First-principles data

## cubic KClO4 (F-43m)
r2SCAN+rVV10 results
compression modulus: 22 GPa
measured: KClO4 (orthorhombic, Pnma): bulk modulus 20.7 GPa (powder, high-pressure EDXRD)

## Sr3Ga3NbSi2O14 (P321)
DFT (r2SCAN) results
compression modulus: 104 GPa